Calculated properties

When InGa3Al4As8 (space group No. 5) (at 4.5 GPa) is calculated with HSE06, the calculated smallest direct gap is 1.808 eV and the hole mass (harmonic mean over directions) is 0.221 m_e.

We ran PET-MAD-S 1.6 (machine-learned potential) on Fr4HgP2 (space group No. 166) and found that its elastic constant C44 is 7.24 GPa, its Poisson's ratio (Hill average) is 0.321, its longitudinal speed of sound in a polycrystal is 2.076 km/s, its transverse speed of sound in a polycrystal is 1.066 km/s and its elastic Debye temperature is 99.85 K.

We ran LDA on Fe3Co3Pt2 (space group Pmm2) and found that its net magnetic moment is 1.7 μB/atom.

When KIn2TiCl6 (space group R3) (-3% uniaxial strain along [1-100]) is calculated with r²SCAN, the density of states within about 0.2 eV of the Fermi level is 0.497 states/eV per atom, the spin polarisation near the Fermi level is 100 % and the largest spin moment on one atom is 0.910 μB.

When WO3 (space group P-421m) (-2.4% uniaxial strain along [001], other dimensions held) is calculated with LAK (remark: doubtful), the hole mass (harmonic mean over directions) is 1.692 m_e.

When wurtzite BeO (space group P63mc) is calculated with HSE06, the lattice constant a is 2.688 Å, the lattice constant c is 4.363 Å, the density is 3.043 g/cm³, the mean distance to the nearest neighbour is 1.641 Å, the shortest distance from O to its first shell of neighbours is 1.641 Å and the longest distance from O to its first shell of neighbours is 1.649 Å. When it is measured, a = 2.693, c = 4.395 Å (bromellite) and the density is 3.01 g/cm³ (theoretical density).

We ran PBEsol on BaFe4O7 (space group No. 176) (+1.5% uniaxial strain along [1-100]) (remark: not the ground state) and found that its density of states within about 0.4 eV of the Fermi level is 0.708 states/eV per atom, its spin polarisation near the Fermi level is -57.10 % and its largest spin moment on one atom is 3.385 μB.

When Li4NCl (space group No. 166) (+1.5% biaxial strain in the (10-10) plane) is calculated with PBEsol (remark: without LO-TO splitting), the highest zone-center phonon frequency is 600 cm-1.

We ran HSE06 on Y2CuZn4Ga3 (space group P-4m2) (+1% biaxial strain in the (100) plane) and found that its calculated band gap is 0.0 eV.

We ran rVV10 on C10H10O4S2 (space group P-1) and found that its volume is 10 Å³/atom. Experiment gives it a volume of 10.29 Å³/atom (296 K, diffraction).

We ran HSE06 on BaCaCu8As4 (space group No. 12) and found that its density of states within about 0.4 eV of the Fermi level is 0.265 states/eV per atom.

We ran r2SCAN+D3(BJ) on C10H14O4Pt (space group No. 2) (at 4 GPa) and found that its mean electron effective mass is 2.02 m_e.

When CsNa2AgO2 (space group No. 139) is calculated with HSE06 (remark: doubtful: it includes the strain energy of another functional's geometry), the formation energy is -0.9 eV/atom.

When PbGe7 (space group P-4m2) is calculated with SCAN, the volume is 25 Å³/atom.

When Mg2Cd4Se4TeS (space group No. 8) (on the lattice of Mg2Zn4Se4TeS) is calculated with M06-SX (remark: doubtful: a control may not isolate what it is meant to, or may not be quite as described), the calculated smallest direct gap is 2.251 eV and the hole mass (harmonic mean over directions) is 0.446 m_e.

We ran PBEsol+DMFT on TaTiMn4B2 (space group No. 38) (+0.8% uniaxial strain along [100]) and found that its largest lasting moment of a d shell in the paramagnet is 0.421 μB, its largest instantaneous moment of a d shell is 1.965 μB and its mass enhancement of the quasiparticles is 1.448.